Computed values

HSE06+BSE predicts that 4H-SiC in P63mc (-3.6% biaxial strain in the (0001) plane) has a refractive index at 589 nm with excitons of 2.621. When unstrained SiC (4H, P63mc) is measured, the refractive index is 2.7 (298 K).

PBEsol predicts that Ti3IrCo2 in P4/mmm, tetragonal (remark: without LO-TO splitting) has a highest zone-center phonon of 294 cm⁻¹.

AM05 predicts that BaSr2O3 in Immm, orthorhombic (remark: doubtful) has an electron effective mass of 0.49 electron masses.

PET-MAD-S 1.6 (machine-learned potential) gives 2H-copper aluminum dioxide (at 4 GPa) a volume of 10 Å³ per atom. Experimentally, CuAlO2 (P63/mmc) at ambient pressure has a volume of 9.99 Å³/atom (diffraction).

PBEsol gives gallium monophosphide a computed band gap of 1.5 eV. When it is measured, the band gap is 2.26 eV (approximate).

HSE06 predicts that FeCu2Ga4 in I4/mmm, tetragonal ((100) in-plane biaxial strain of -3%, no out-of-plane cell relaxation) has a lowest optical phonon at the zone centre (negative if imaginary) of 79.35 cm⁻¹.

PBEsol gives Rb3TeO3F3 in R3, rhombohedral (using the Cs3TeO3F3 cell parameters) a static dielectric constant of 11.

HSE06 gives La2PtGe3 in Pmm2, orthorhombic a density of states within about 0.4 eV of the Fermi level of 0.352 states/eV per atom.

HSE06 predicts that Mg2Cu3S4Te in R3m, rhombohedral has a volume of 21 Å³ per atom.

r²SCAN+SOC predicts that Nb5Pt3 in Cmmm, orthorhombic has a volume of 17 Å³ per atom.

PET-MAD-S 1.6 (machine-learned potential) predicts that ordered Si0.5Ge2.5P4 in Cc, monoclinic has a formation energy of 0.1 eV per atom.

N12 gives Pb3Sn3S4Se2 in P3m1, trigonal (uniaxial ε_[0001] = +2%, ε_⊥ = 0) (remark: doubtful: the differences between the cells may be largely numerical noise or rounding; without LO-TO splitting) a highest zone-center phonon of 230 cm⁻¹.

r2SCAN predicts that PbPtS2Se2 in Imm2, orthorhombic has a density of states within about 0.4 eV of the Fermi level of 0.133 states/eV per atom.

PET-OMat-S (machine-learned potential) gives post-perovskite magnesium metasilicate a volume of 8 Å³ per atom. Measurements on MgSiO3 (Pbca) find a volume of 10.41 Å³/atom (diffraction).

LDA gives In2PbCl2Br2 in C2/m, monoclinic (remark: doubtful: it includes the strain energy of another functional's geometry) a formation energy of -0.9 eV per atom.

EAM (force field) gives NiCu in R-3m a lowest optical phonon at the zone centre (negative if imaginary) of 89.40 cm⁻¹.

PBEsol gives Ga3B2As4Sb in Imm2, orthorhombic a lowest optical phonon at the zone centre (negative if imaginary) of 45.83 cm⁻¹.

HSE06 predicts that SrPdH4 in Immm, orthorhombic (remark: without LO-TO splitting) has a highest zone-center phonon of 1968 cm⁻¹.

r²SCAN+D4 predicts that Na2LaBiSe4 in P2/m has a computed band gap of 1.9 eV.

PBEsol predicts that CaPdAl6 in P4/mmm (-1.6% biaxial strain in the (001) plane) has a density of states within about 0.2 eV of the Fermi level of 0.302 states/eV per atom and a mean in-plane stress, positive in tension of -1.600 GPa.

r²SCAN+D3(BJ) predicts that GaPSe4 in P-42c, tetragonal (at 1 GPa) has a computed band gap of 1.6 eV.

r²SCAN+D3(BJ) predicts that Li2TiCl6 in R-3, rhombohedral (remark: doubtful) has an electron effective mass of 3.54 electron masses.

r2SCAN gives BaTlO6I in P312, trigonal an electron effective mass of 0.48 electron masses.

r²SCAN+rVV10 gives AlSnTe3 in P-31m, trigonal (-1% isotropic strain within the (0001) plane) a lowest optical phonon at the zone centre (negative if imaginary) of 30.70 cm⁻¹.

DD-PBE0+SOC gives tin dibromide in C2/m, monoclinic (under uniaxial strain of +0.75% in the [100] direction) a computed smallest direct gap of 2.891 eV. When unstrained SnBr2 (Pnma) is measured, the band gap is 3.4 eV (powder, 300 K, diffuse reflectance).

HISS predicts that TaMoPt4 in Pmmm has a computed band gap of 0.0 eV.

r2SCAN gives LaPdSi in P63/mmc, hexagonal a volume of 23 Å³ per atom.

TPSS gives zinc-blende beryllium monosulfide (+0.75% isotropic strain within the (110) plane) a computed smallest direct gap of 5.792 eV.

PBEsol predicts that YPb2SbO6 in C2/m, monoclinic (remark: without LO-TO splitting) has a highest zone-center phonon of 718 cm⁻¹.

r2SCAN predicts that wurtzite-kesterite CZSiS (under uniaxial strain of +2% in the [100] direction) (remark: without LO-TO splitting) has a highest zone-center phonon of 504 cm⁻¹.

r2SCAN predicts that Al5P4Sb in R3m (-0.5% biaxial strain in the (0001) plane) has a strain normal to the (0001) plane of 0.251 %.

PBEsol gives strontium metaborate in Cccm, orthorhombic a transverse speed of sound in a polycrystal of 3.817 km/s and an elastic Debye temperature of 574.9 K.